DFT results

Calculations on Ag2ZnTe2 (space group P42/nmc) with r²SCAN yield a volume of 27 Å³/atom. With r²SCAN+rVV10, we obtain for NaCrTe2 (space group P-3m1) a volume of 26 Å³/atom. Calculations on Sr2NBr (space group R-3m) with PBE yield a volume of 25 Å³/atom. When it is measured, the volume is 24.37 Å³/atom (diffraction). With PBE, we obtain for LaHSe (space group Pnma) a volume of 20 Å³/atom.